DFT results

optB86b-vdW run on MoS3SeTi [Cm], on the lattice of TiZrS3Se finished: magnetic moment per atom = 0.30 μB per atom
TASK run on AgLi2LaP2 [P-3m1], -3% uniaxial strain along [0001] finished: calculated smallest direct gap = 1.129 eV
DFT-PBEsol run on As7B3Ga4 [R3m] (remark: without LO-TO splitting) finished: top zone-centre optical mode = 635 cm^-1
HSE12 run on Cd3Cl4HgTl4 [I-42m] finished: calculated Eg = 0.00 eV
MACE-MPA-0 (machine-learned potential) run on PdTa3 [Pm-3n] finished: volume per atom = 17.0 Å^3/atom
DFT (LDA) run on KRhSe2 [R-3m] finished: volume per atom = 21.5 Å^3/atom
DFT (LDA) run on 1T-HfS2 [P-3m1], +1.5% biaxial strain in the (0001) plane finished: strain energy = 5.186 meV atom⁻¹, half-trace of the in-plane stress tensor (compression negative) = 2.629 GPa
DFT (LDA) run on Mg2NiAg [Fm-3m], on the lattice of Mg2PtAg finished: DOS within ~0.2 eV of EF = 0.428 states/eV per atom, average Fermi velocity = 7.981 10⁵ m/s, maximum local spin moment = 0.000 Bohr magnetons
mBEEF run on Mg2As2O7 [C2/m], at 15 GPa finished: calculated smallest direct gap = 4.744 eV
HISS run on ordered CdSe0.125Te0.875 [P-42m] finished: calculated smallest direct gap = 1.900 eV
SevenNet-l3i5+D3(BJ) (machine-learned potential) run on BiFO [P63mc] finished: formation energy per atom = -1.84 eV per atom
optPBE-vdW run on CTa2Zr [Cmmm], +1% biaxial strain in the (001) plane finished: DOS within ~0.2 eV of EF = 0.565 states/eV per atom, average Fermi velocity = 3.458 10⁵ m/s, strain energy = 4.080 meV atom⁻¹, half-trace of the in-plane stress tensor (compression negative) = 3.980 GPa
DFT-r2SCAN run on In2P3N5 [I-4m2], at 2 GPa finished: DOS within ~0.2 eV of EF = 0.267 states/eV per atom
rVV10 run on MoNb2S6 [Cm] finished: DOS within ~0.4 eV of EF = 0.425 states/eV per atom, highest Γ-point phonon frequency of the simulation cell = 384.7 cm^-1
rVV10 run on Br3OW [C2/m], +2% uniaxial strain along [100], other dimensions held finished: DOS within ~0.2 eV of EF = 0.981 states/eV per atom
WC run on AlB2-type B2Y finished: volume per atom = 11.8 Å^3/atom; vs experimental value: volume 11.98 Å³/atom (diffraction)
AM05 run on F6OsRb [R-3], on the lattice of KOsF6 finished: calculated Eg = 1.12 eV
DFT (LDA) run on O8TiW2 [C2/m] finished: electron band mass = 1.01 m_e
DFT-PBEsol run on Au2InPdSn2 [R3m] finished: DOS within ~0.2 eV of EF = 0.391 states/eV per atom, directionally averaged bare plasma frequency = 6.216 eV, Drude ħω_p (ab-plane component) = 6.392 eV, intraband plasma energy for polarisation parallel to the c axis = 5.849 eV, orientation-averaged ρλ product = 11.98 10⁻¹⁶ Ω m², basal-plane ρλ = 11.28 10⁻¹⁶ Ω m²
MACE-MPA-0+D3(BJ) (machine-learned potential) run on In2O6SnSr [R-3] finished: formation energy per atom = -2.11 eV per atom
PET-OMAD-S (machine-learned potential) run on C4CaN4S4Sr [C2] (remark: without LO-TO splitting) finished: top zone-centre optical mode = 2057 cm^-1
r²SCAN+D3(BJ) run on ClH3O [R3m] (remark: doubtful: two programs disagree under rVV10) finished: volume per atom = 11.1 Å^3/atom
DFT-r2SCAN run on CCr2N2Ti [P3m1] finished: volume per atom = 8.6 Å^3/atom
rVV10 run on Cd3GeI8 [R-3m] finished: formation energy per atom = -0.86 eV per atom
DFT-PBEsol run on HfMo4Ta [P-3m1] finished: volume per atom = 16.4 Å^3/atom
PET-OMat-S (machine-learned potential) run on AlLuNi4 [F-43m] finished: formation energy per atom = -0.49 eV per atom
DFT-PBEsol run on Ag2GaSr [R-3m], +1.6% uniaxial strain along [1-100], other dimensions held finished: DOS within ~0.2 eV of EF = 0.493 states/eV per atom, average Fermi velocity = 6.823 10⁵ m/s, uniaxial stress (tension positive) = 1.695 GPa
PBEsol+D3 run on AuRbS [Cmcm] finished: calculated smallest direct gap = 2.085 eV
DFT-r2SCAN run on Al2GaInN4 [P-42m], +0.8% biaxial strain in the (110) plane finished: strain component in the direction normal to (110) = -0.457 %
DFT-PBEsol run on chalcopyrite AgInSe2 [I-42d], -4.5% uniaxial strain along [110] finished: strain energy = 7.314 meV atom⁻¹, uniaxial stress (tension positive) = -1.828 GPa
HLE17 run on Al2InP3 [Imm2], at 4 GPa finished: calculated smallest direct gap = 2.543 eV
DFT-PBEsol run on AgLiMg2 [Fm-3m] finished: resistivity ρ at 300 K = 4.8 micro-ohm cm